Computed values

compound	symmetry	system	functional	remark	calculated bandgap [eV]	observed
PbCl2-type BaI2 (010) surface	-	8.2 Å thick film	PBE	-	3.66	-
WSiC2	P3m1	-	PBE	-	0.00	-
NiCoRu (010) surface	P2_1/m	5.1 Å thick film	PBEsol	-	0.00	-
SnSi3CGe3 (010) surface	Cm	9.5 Å thick film	PBEsol	-	0.00	-
InScO3	C2/m	-	PBE	-	2.84	-
FeCl3	-	sheet	HSE03	not the ground state	2.56	-
MnCo	P-6m2	(11-20) surface, 4.9 Å film	PBEsol	doubtful	0.00	-
PbTi3	-	(0001)-oriented film, ~10 Å thick, outermost Pb replaced by Sn	PBEsol	-	0.00	-
Zn2STe	P3m1	(11-20) surface, 8.1 Å film	HSE06@PBE	-	2.85	bulk ZnS0.5Te0.5 (alloy): band gap = 2.36 eV
Janus PtSSe	P3m1	sheet, 2 layers	PBEsol	-	0.32	-
Nb2Hf (11-20) surface	P-3m1	7.1 Å thick film	PBEsol	-	0.00	-
SnGeO4	C2	-	mBJ	-	4.51	-
2H-WTe2	-	2D sheet, 3-layer	HSE06@PBE	-	1.23	WTe2 (1T' monolayer, Pmn21): band gap = 0.06 eV (monolayer, film, ARPES)
Hf2GeSiO8	I-4	-	HSE06@PBE	-	6.37	-
CdZnMo2O8	P2	-	PBE0@PBE	-	4.72	-
GaAlO3 (11-20) surface	R3c	9.7 Å thick film	r2SCAN	-	2.99	GaAlO3 (alloy, R-3c): band gap = 6.45 eV (film, XPS energy-loss onset)
CuInPI	R3m	(11-20) surface, 14.5 Å film	HSE06+D4	-	1.81	-
Ru2P (111) surface	Fm-3m	12.7 Å thick film	r2SCAN	-	0.00	-
HfSSe	P3m1	2D sheet, 2-layer	PBE	-	0.70	-
HfSeTe	P3m1	2D sheet, 5-layer	optB88-vdW	-	0.00	-
TaNbP2	Cm	(010) surface, 8.3 Å film	HSE06	-	0.00	-
NaYS2	R-3m	(11-20) surface, 3.9 Å film	rSCAN	-	3.53	NaYS2 (R-3m): band gap = 4.01 eV (doped, band edge in photoluminescence excitation)
WSSe	P-3m1	-	HSE06	-	1.23	WSSe (P3m1): optical gap = 1.89 eV (film, 1 layer, 4 K, reflectance contrast and photoluminescence)
Mg2ZnO3	P-3m1	-	PBE+D3(BJ)	-	3.13	-